First-principles data

When ordered Sc<sub>0.75</sub>Ga<sub>0.5</sub>Al<sub>0.75</sub>BN<sub>3</sub> (P3, #143) is calculated with HSE06, the calculated band gap is 3.10 eV. We ran PBE on the (0001) surface of corundum-type In2O3 (R-3c) (9.7 Å film) and found that its calculated band gap is 1.47 eV. As measured, bulk In2O3 (corundum type, R-3c) has a band gap of 3.0 eV (approximate). When the (11-20) surface plane of SiC (R-3m, #166) (film 13.9 angstroms in thickness) is calculated with PBEsol, the calculated band gap is 0.00 eV. In experiments on bulk SiC (phase not stated), the band gap is 3.26 eV. When ordered LiTa<sub>0.5</sub>Nb<sub>0.5</sub>O<sub>3</sub> (R-3, #148) is calculated with HSE06@PBE (remark: doubtful: the cell's symmetry or starting geometry may have kept it from a lower structure), the calculated band gap is 4.73 eV. When Li<sub>3</sub>AgC<sub>2</sub>O<sub>6</sub> (P1, #1) is calculated with PBE, the calculated band gap is 2.63 eV. We ran LDA on the (001) surface plane of rock-salt HfC (film 7.0 angstroms in thickness) and found that its calculated band gap is 0.00 eV. We ran vdW-DF-cx on TiNb<sub>4</sub>AlC<sub>2</sub> (P-6m2, #187) and found that its calculated band gap is 0.00 eV. When Cd (I4/mmm, #139) is calculated with PBEsol, the calculated band gap is 0.00 eV. Experimentally, Cd (P63/mmc) has a band gap of 0 eV (a metal, no gap). When β-Si3N4 (P63/m) is calculated with PBE, the calculated band gap is 4.34 eV. As measured, Si3N4 (amorphous) has a band gap of 5.0 eV (approximate value). We ran RPBE on the (100) surface of BaZnPF (P4/nmm) (8.3 Å film) and found that its calculated band gap is 1.26 eV. When a (110) surface slab of AlAs (about 10 Å thick, with nitrogen in place of the outermost arsenic) is calculated with AM05, the calculated band gap is 0.00 eV. We ran PBE on the (001) surface plane of rock-salt YBi (film 6.3 angstroms in thickness) and found that its calculated band gap is 0.00 eV. Experimentally, bulk YBi (Fm-3m) has a band gap of 0 eV (metallic, no gap). When K<sub>4</sub>HfCS<sub>6</sub> (Imm2, #44) is calculated with HSE06@PBE, the calculated band gap is 2.98 eV. We ran r²SCAN on LaScAl<sub>2</sub>O<sub>6</sub> (Imm2, #44) and found that its calculated band gap is 4.16 eV. When GeSi<sub>2</sub>N<sub>4</sub> (P2<sub>1</sub>/m, #11) is calculated with LDA, the calculated band gap is 3.40 eV. When the (100) surface plane of CdSnO<sub>3</sub> (C2/m, #12) (film 5.8 angstroms in thickness) is calculated with HSE06@PBE, the calculated band gap is 2.29 eV. Measurements on bulk CdSnO3 (perovskite) find a band gap of 3.0 eV. When a sheet of HfTaSn2S8 (P2/m) (1 layer) is calculated with rev-vdW-DF2, the calculated band gap is 0.00 eV. When the (11-20) surface plane of CdPbSSe (R3m, #160) (film 6.1 angstroms in thickness) is calculated with PBEsol, the calculated band gap is 2.00 eV. We ran r²SCAN on GePb<sub>2</sub> (I-4m2, #119) and found that its calculated band gap is 0.00 eV. When the (11-20) surface plane of BAlN<sub>2</sub> (P3m1, #156) (film 8.6 angstroms in thickness) is calculated with PBE+D4, the calculated band gap is 2.70 eV. We ran HSE03 on ordered K<sub>1.5</sub>Na<sub>0.5</sub>SO<sub>4</sub> (P-3m1, #164) and found that its calculated band gap is 7.14 eV. When a (001) surface slab of CdO (about 12 Å thick, with copper in place of the outermost cadmium) is calculated with PBE, the calculated band gap is 0.00 eV. When a free-standing 2D crystal of chloromagnesite (MgCl<sub>2</sub>) (2-layer-thick film) is calculated with PBEsol+D3, the calculated band gap is 5.94 eV. Experimentally, bulk MgCl2 (R-3m) has a band gap of 7.5 eV (estimated from Cl K X-ray emission and absorption spectra). We ran HSE06 on Cs<sub>2</sub>TiF<sub>6</sub> (P-3m1, #164) and found that its calculated band gap is 7.04 eV. When the (100) surface plane of ordered Zr<sub>0.2</sub>Ti<sub>0.8</sub>N (C2/m, #12) (film 17.5 angstroms in thickness) is calculated with PBEsol, the calculated band gap is 0.00 eV. When Bi<sub>5</sub>SbTe<sub>9</sub> (Cm, #8) is calculated with HSE06@PBE, the calculated band gap is 0.49 eV. When BiSbSeTe<sub>2</sub> (R3m, #160) is calculated with HSE06@PBE (remark: doubtful: the gap is so narrow that the bands may be crossed or inverted), the calculated band gap is 0.04 eV. When HfZr3Si2N8 (Pm) is calculated with mBJ, the calculated band gap is 2.78 eV. We ran HSE06@PBE on GaBP<sub>2</sub> (P-4m2, #115) and found that its calculated band gap is 1.08 eV. We ran LDA (VWN) on a (11-20) surface slab of TiN (about 7 Å thick, with molybdenum in place of the outermost titanium) and found that its calculated band gap is 0.00 eV. We ran PBE on the (110) surface plane of ordered Cs<sub>0.6</sub>K<sub>0.4</sub>Cl (P4/mmm, #123) (film 5.7 angstroms in thickness) and found that its calculated band gap is 4.23 eV. We ran PBEsol on the (11-20) surface of InAlPAs (R3m) (10.2 Å film) and found that its calculated band gap is 0.85 eV.